Simulation summary

Formula & Space group & System & Method & Theoretical smallest direct gap [eV] & measured \\
\hline
beta-Si3N4 & P63/m & - & HSE06@PBE & 6.033 & Si3N4 (c (cubic), Fd-3m): band gap = 4.8 eV \\
trigonal CO$_2$ & P3$_1$21, trigonal & - & vdW-DF-cx & 6.405 & - \\
cubic Al$_5$AgS$_8$ & F$\bar{4}$3m, cubic & - & HSE06@PBE & 2.439 & - \\
51R-SiC & R3m, rhombohedral & +0.75% axial strain in the [0001] direction & r²SCANh & 4.135 & unstrained SiC (cubic, F-43m): smallest direct gap = 6.0 eV (300 K) \\
Ge2Bi2Te5 & Cm & -1% uniaxial strain along [010] & DFT (PBEsol) & 0.364 & - \\
monoclinic AlSc$_3$N$_4$ & Pm, monoclinic & keeping the In$_3$AlN$_4$ lattice & HSE03 & 3.975 & - \\
SnGe3SSe3 & Pm & +1.2% uniaxial strain along [010] & GW (G0W0@PBE) & 1.175 & - \\
AlBP2 & Cmm2 & - & vdW-DF & 1.527 & - \\
CuPt-ordered In$_2$PAs & - & - & HSE06 hybrid DFT & 0.866 & - \\
MgZnSe2 & P3m1 & +1.6% biaxial strain in the (0001) plane, other dimensions held & HSE06@PBE & 2.507 & - \\
WZ InP & - & - & DFT (PBE) & 0.660 & InP (P63mc): band gap = 1.42 eV (nanostructure, 300 K, photoluminescence) \\
tetragonal PtK$_2$Cl$_4$ & P4/mmm, tetragonal & - & HSE06@PBE & 3.411 & - \\